DFT results

Bi2Os2O7 (space group Fd-3m); r²SCAN; V/N 13 Å3/atom
K5LiSe3 (space group P-62m, no. 189); GGA-PBEsol; V/N 34 Å3/atom
CeLaZn4 (space group Imm2, no. 44), -0.75% biaxial strain in the (001) plane; MACE-MPA-0 (machine-learned potential); V/N 22 Å3/atom
CHf3N2 (space group P21/m, no. 11), -2% biaxial strain in the (001) plane; r²SCAN; V/N 12 Å3/atom
ordered ZrS1.5Te0.5 (space group Pmn21, no. 31), -1% biaxial strain in the (010) plane; rev-vdW-DF2; V/N 24 Å3/atom
AgBrINa (space group R3m, no. 160); WC; V/N 27 Å3/atom
NbO6Pb2Ti (space group P4/mmm, no. 123), at 10 GPa; PET-OMAD-S (machine-learned potential); V/N 12 Å3/atom
CoCuW6 (space group Pm-3, no. 200); MACE-MPA-0 (machine-learned potential); V/N 15 Å3/atom
InPO4 (space group Pnma); GGA-PBEsol; V/N 12 Å3/atom; vs expt.: InPO4 (Cmcm): volume 11.75 Å³/atom (diffraction)
AuInO3 (space group C2/c), -3% biaxial strain in the (010) plane; PET-MAD-S 1.6 (machine-learned potential); V/N 13 Å3/atom
FeMnPdPt (space group Pmmm, no. 47), at 5 GPa; GGA-PBEsol; V/N 13 Å3/atom
cadmium hafnate (space group C2/m, no. 12); SevenNet-0 (machine-learned potential); V/N 14 Å3/atom
ordered W0.6Mo0.4 (space group C2/m, no. 12); PET-OMat-S (machine-learned potential); V/N 16 Å3/atom
zinc-blende ZnS; PET-OMat-S (machine-learned potential); V/N 20 Å3/atom; vs expt.: volume 19.09 Å³/atom (diffraction)
InAlAsSb (space group R3m), -1.2% biaxial strain in the (0001) plane; GGA-PBE; V/N 29 Å3/atom
Al7Pb (space group P4/mmm, no. 123); GGA-PBEsol; V/N 18 Å3/atom
B20 cobalt monosilicide (space group P213, no. 198); GGA-PBE; V/N 11 Å3/atom
O5SbTa (space group I4mm, no. 107); GGA-PBE; V/N 19 Å3/atom
BiSbSe3 (space group Cm, no. 8); PET-OMat-S+D3(BJ) (machine-learned potential); V/N 27 Å3/atom
EuFNSr (space group R3m, no. 160); GGA-PBEsol; V/N 18 Å3/atom
MnPdGe4 (space group I4/mcm); GGA-PBE; V/N 17 Å3/atom
zinc-blende aluminum monophosphide (space group F-43m, no. 216); r2SCAN+D3(BJ); V/N 20 Å3/atom
Ag2BiIn2 (space group Cm, no. 8); GGA-PBEsol; V/N 22 Å3/atom
InLi3Se2 (space group Cmme, no. 67); PET-OMat-S (machine-learned potential); V/N 31 Å3/atom